Computed values

r2SCAN+D4 run on tetragonal calcium magnesium phosphide (CaMgP) in I4/mmm, (100) surface, 6.1 Å thick layer finished: work function = 3.37 eV
r2SCAN+D3(BJ)+SOC run on (110) tetragonal intermetallic Y₂PtAl surface in P4/mmm, 7.5 Å thick layer finished: work function = 3.61 eV
PBEsol run on tetragonal niobium nickel germanide (NbNiGe) in I4/mmm, (001) surface, 12.9 Å thick layer finished: work function = 3.51 eV
r2SCAN run on intermetallic FePt₂, (10-10) film, approximately 15 Å thick, with Os on the outermost Fe sites finished: work function = 4.93 eV
mBEEF run on (110) cubic intermetallic NbNiSn surface in F4̄3m, 10.5 Å thick layer finished: work function = 4.65 eV
r2SCAN+D3(BJ) run on monoclinic titanium molybdenum selenide (TiMoSe₄) in Cm, sheet, 1L finished: work function = 5.82 eV
r2SCAN+rVV10 run on (010) monoclinic intermetallic La₂CoAg surface in P2₁/m, 4.5 Å thick layer finished: work function = 2.68 eV
r2SCAN+rVV10 run on lithium zinc chloride (LiZnCl₃), neutral V_Li defect in a sheet, 40-atom simulation cell (remark: doubtful) finished: work function = 8.07 eV
LDA run on monoclinic HfZrS₂Te₂ in C2/m, sheet, 1L finished: work function = 5.28 eV
r2SCAN+rVV10 run on cubic Pd (palladium) in Fm3̄m, (111) surface, 4.5 Å thick layer finished: work function = 5.29 eV; vs measured: work function = 5.55 eV ((111) face)
PBEsol run on intermetallic Ca₂PdAu, (110) film, around 10 Å in thickness finished: work function = 2.84 eV
r2SCAN+D3(BJ) run on (100) monoclinic intermetallic Pd₄AgSn surface in C2/m, 12.6 Å thick layer finished: work function = 4.45 eV
WC run on (110) tetragonal intermetallic Mg₅Cu₄Zn surface in P4/mmm, 8.8 Å thick layer finished: work function = 3.40 eV
LDA run on hexagonal barium silver silicide (BaAgSi) in P6₃/mmc, (112̄0) surface, 10.9 Å thick layer finished: work function = 2.90 eV
LDA run on intermetallic Zr₃Ir₂PdAl₃, (10-10) film, thickness: approx. 12 Å, indexing: ordered cell finished: work function = 3.74 eV
HSE06 run on (112̄0) hexagonal intermetallic MnFe₂Ni surface in P6̄m2, 3.7 Å thick layer (remark: doubtful) finished: work function = 3.54 eV
vdW-DF3-opt2 run on indium telluride (In₃Te₂), (11-20) film, approximately 9 Å thick, with Ga on the outermost In sites finished: work function = 4.57 eV
r2SCAN run on (101̄0) hexagonal intermetallic Ca₃Mg₃In₂ surface in P6̄2m, 6.9 Å thick layer finished: work function = 2.96 eV
vdW-DF3-opt2 run on (001) orthorhombic intermetallic TaW₅Mo₆ surface in Immm, 20.1 Å thick layer finished: work function = 4.87 eV
PBEsol run on Nb2VAu in P4/mmm, (110) surface, 4.6 Å film finished: work function = 4.37 eV
mTASK run on rhombohedral palladium aluminum silicide (PdAl₄Si) in R3̄m, (112̄0) surface, 6.3 Å thick layer finished: work function = 4.27 eV
PBEsol run on TiPd4 in I4/m, (001) surface, 5.8 Å film finished: work function = 4.60 eV
r2SCAN+D3(BJ) run on NbWS2Se2 in C2/m, sheet, 2 layers finished: work function = 5.73 eV
r2SCAN+rVV10 run on (001) tetragonal intermetallic WRu₂ surface in I4₁/amd, 5.9 Å thick layer finished: work function = 5.04 eV